Computed values

We ran HISS+SOC on CdKCsO<sub>2</sub> in C2/m, #12 and found that its calculated band gap is 2.74 eV.
In the lab, ZrO2 (P21/c) shows a volume of 11.72 Å³/atom (diffraction). We ran MS2 on rutile-type ZrO<sub>2</sub> and found that its volume is 12.8 Å³ per atom.
When Ni<sub>5</sub>Pt in Cmmm, #65 is calculated with HSEsol, the volume is 11.7 Å³ per atom.
We ran HSE06 hybrid DFT on PdPtRhZr in Pmmm, #47 and found that its volume is 15.6 Å³ per atom.
When KHO (P21/c) is measured, the volume is 14.04 Å³/atom (diffraction). When KHO in P2<sub>1</sub>, #4 is calculated with DFT-LDA, the volume is 12.0 Å³ per atom.
When AlV<sub>3</sub>Nb<sub>2</sub> in R-3m, #166 (biaxially strained by -1.2% in the (11-20) plane) is calculated with r2SCAN+SOC, the calculated band gap is 0.00 eV.
When SnV<sub>2</sub> in I4/mmm, #139 (under 6 GPa) is calculated with GGA-PBEsol, the volume is 14.9 Å³ per atom.
We ran r2SCAN meta-GGA on Rb2NaNbO4 in I-42m (remark: without LO-TO splitting) and found that its top optical phonon is 807 cm⁻¹.
When Au<sub>2</sub>Y<sub>2</sub>SO<sub>3</sub> in Pm, #6 is calculated with SevenNet-0 (machine-learned potential) (remark: doubtful: it relaxed to a cell whose proportions differ from the given one's by over 8%), the highest zone-centre vibration of the computed cell is 550.8 cm⁻¹ and the energy of mixing from YAuO2 and YAuS2 in the R-3m structure is 98.00 meV/atom.
When Ni<sub>2</sub>Ru<sub>2</sub>Mo in I4mm, #107 (+4.5% shear deformation between [001] and [110]) is calculated with DFT-LDA, the density of states within about 0.2 eV of the Fermi level is 1.203 states/eV per atom.
When OsV<sub>5</sub> in Cmmm, #65 is calculated with HSE06 hybrid DFT, the volume is 13.0 Å³ per atom.
We ran PBEsol+DMFT on Al<sub>2</sub>Ru in P4/mmm, #123 and found that its largest lasting moment of a d shell in the paramagnet is 0.017 μB, its largest instantaneous moment of a d shell is 1.367 μB and its mass enhancement of the quasiparticles is 1.075.
We ran r2SCAN meta-GGA on VTl<sub>3</sub>SeS<sub>3</sub> in R3m, #160 and found that its static permittivity is 21.1.
We ran r2SCAN+rVV10 on Hf2SnPtSe8 in P3m1 (on the lattice of Hf2SnPtS8) and found that its lowest optical phonon at the zone centre (negative if imaginary) is 23.45 cm⁻¹.
When PdKRb<sub>2</sub>Cl<sub>5</sub>F in Cm, #8 is calculated with HSE06 hybrid DFT, the volume is 28.0 Å³ per atom.
We ran rigid-ion Morse (force field) on SnSrO<sub>3</sub> in Cmcm, #63 (uniaxial strain ε = +1.6% along [100]) and found that its energy relative to the unstrained cell is 2.801 meV/atom and its uniaxial stress, positive in tension is 4.177 GPa.
We ran SevenNet-0 (machine-learned potential) on BiVTe in Pmn2<sub>1</sub>, #31 (remark: not the ground state) and found that its bulk modulus is 47 GPa.
When VCu<sub>2</sub>AuSe<sub>4</sub> in P-42m, #111 is calculated with GGA-PBEsol (remark: doubtful), the static permittivity is 9.9.
When ordered In<sub>0.5</sub>Ga<sub>0.5</sub>P<sub>0.25</sub>Sb<sub>0.75</sub> in P3m1, #156 (uniaxial strain ε = +1.6% along [0001]) is calculated with PET-OMAD-S (machine-learned potential), the volume is 29.5 Å³ per atom.
We ran PET-MAD-S 1.6+D3(BJ) (machine-learned potential) on ordered In<sub>0.2</sub>Al<sub>0.8</sub>As<sub>0.8</sub>P<sub>0.2</sub> in R3m, #160 and found that its energy of formation is -0.55 eV per atom.
When AlP (F-43m) is measured, the Debye temperature is 687 K (300 K). When AlP in P42/mnm is calculated with GGA-PBEsol, the elastic Debye temperature is 426.3 K.
When SnSi<sub>2</sub>Ge<sub>3</sub> in I-4m2, #119 (uniaxial strain ε = +1% along [001]) is calculated with r2SCAN meta-GGA, the lattice constant a is 4.037 Å, the lattice constant c is 17.42 Å, the density is 4.595 g/cm³, the mean distance to the nearest neighbour is 2.458 Å, the shortest distance from Ge to its first shell of neighbours is 2.427 Å and the longest distance from Ge to its first shell of neighbours is 2.600 Å.
We ran HSEsol on CuAu-type PtNi and found that its volume is 13.1 Å³ per atom.
We ran GGA-PBEsol on ordered Ta<sub>0.5</sub>Nb<sub>0.5</sub>Mo<sub>3</sub> in P4/mmm, #123 (biaxially strained by -1% in the (100) plane) and found that its volume is 15.6 Å³ per atom.